Simulation summary

## Fe₅NiPt₆ (Immm)
SevenNet-l3i5 (machine-learned potential) results
remark: not the ground state
bulk modulus K: 215 GPa

## Nb2Ge (I4/mcm)
PET-MAD-S 1.6 (machine-learned potential) results
C44: 98.90 GPa
polycrystalline Poisson's ratio ν (Hill average): 0.275
polycrystalline longitudinal elastic wave velocity v_l: 5.724 km s⁻¹
transverse acoustic velocity v_T in polycrystalline form: 3.188 km s⁻¹
θ_D^el: 410.6 K

## Ca₂UP₂O₁₀ (C2/m)
hybrid DFT (HSE06) results
calculated energy gap: 4.13 eV

## tetragonal Sr₂FeMoO₆ (I4/m)
DFT (r2SCAN) results
average volume per atom: 12.3 Å³/atom
expt.: Sr2FeMoO6 (I4/mmm): volume 12.28 Å³/atom (diffraction)

## WReS₂Te₂ (Cm), at 4 GPa
HSE06+D3(BJ) results
average volume per atom: 18.9 Å³/atom

## MoS₂ (R-3m)
optPBE-vdW results
average volume per atom: 18.6 Å³/atom
expt.: MoS2 (R3m): volume 17.73 Å³/atom (diffraction)

## AuHgS (Cmcm)
DFT (PBEsol) results
N(E) within ~0.2 eV of E_F: 0.526 states/eV per atom

## Mn2Fe3Zn4 (P-3m1), at 12 GPa
DFT (r2SCAN) results
average volume per atom: 11.9 Å³/atom

## LaYNi₂Ge₄ (Amm2), under biaxial strain of +1.5% in the (001) plane
DFT (r2SCAN) results
largest La–ligand distance in the first coordination shell: 3.475 Å
lattice strain Δd/d_0 of the (001) planes: -1.411 %

## Al₅N₂As₂Sb (R3m)
DFT (r2SCAN) results
average volume per atom: 18.4 Å³/atom

## B₄N₂PAs (Cm), in the B₄N₂PSb lattice
DFT (PBEsol) results
N(E) within ~0.2 eV of E_F: 0.227 states/eV per atom

## W₃MoO₁₂ (Pmmm), under biaxial strain of -1.6% in the (010) plane
r2SCAN+rVV10 results
remark: doubtful
orientationally averaged effective hole mass (harmonic average): 1.668 mₑ